Computed values

formula, space group, case, experimental value, theory, volume [Å³/atom]
CuPt₅Co₄, P4/mmm, -, -, PBEsol, 13.0
InKCl₃, R3, -, -, PET-MAD-S 1.6+D3(BJ) (machine-learned potential), 30.5
Ga₂Ba₃O₆, R3̄c, -, -, SevenNet-0+D3(BJ) (machine-learned potential), 18.3
ScLuCs₂Se₄, R3̄m, -, -, PBEsol, 29.0
YSiGe, P6₃/mmc, -, -, r2SCAN+SOC, 20.4
GaPt₂Si, P2₁/m, -, -, PBEsol, 15.3
Sr₃SiO, Imma, +1% (100) biaxial strain, unstrained Sr3SiO (Pnma): volume 25.54 Å³/atom (diffraction), HSE06, 26.0
SbGaSe₂Te, R3m, -, -, r2SCAN+D3(BJ), 25.9
PdO₂F₂, P1̄, pressure: 0.5 GPa, -, HSE06+D3, 12.6
ordered Mg₀.₅Zn₀.₅S₀.₅Se₀.₅, R3m, -, -, AM05, 22.9
B20 ruthenium monosilicide, -, +0.75% (111) biaxial strain, -, MACE-MPA-0 (machine-learned potential), 13.3
Sn₂HfS₅Se, Cm, pressure: 1 GPa, -, r2SCAN+rVV10, 22.8
Al₆NiIrCo₄, P4mm, -, -, PBEsol, 11.7
GdZrSb, I4/mmm, -, -, PET-OMat-S (machine-learned potential), 26.1
Co₇Fe, P4/mmm, -, -, r2SCAN, 10.9
orthorhombic magnesium silicon nitride, -, pressure: 4 GPa, -, HSE06, 10.3
Mo₇Ti, Cmmm, -1% (100) biaxial strain, -, SevenNet-l3i5 (machine-learned potential), 15.8
CuAgNiCo, Pmm2, uniaxial [001] strain of -0.5%, -, PBEsol, 12.3
Pb2HgO2Cl2, C2/m, +2.4% biaxial strain in the (010) plane, -, rev-vdW-DF2, 22.5
PdMn₅, Pmmm, -, -, r2SCAN, 11.3
LaYSbBi, R3m, -, -, PBEsol, 31.9
CaCoNiSiGe, P4mm, -, -, vdW-DF2, 17.0
Bi2Te3-type diindium tritelluride, R3̄m, uniaxial [112̄0] strain of +1.5%, unstrained In2Te3 (F-43m): volume 35.18 Å³/atom (diffraction), HSE06+D3(BJ), 29.1
GaB2As2Sb, Imm2, +0.5% biaxial strain in the (100) plane, -, PET-OMat-S (machine-learned potential), 18.3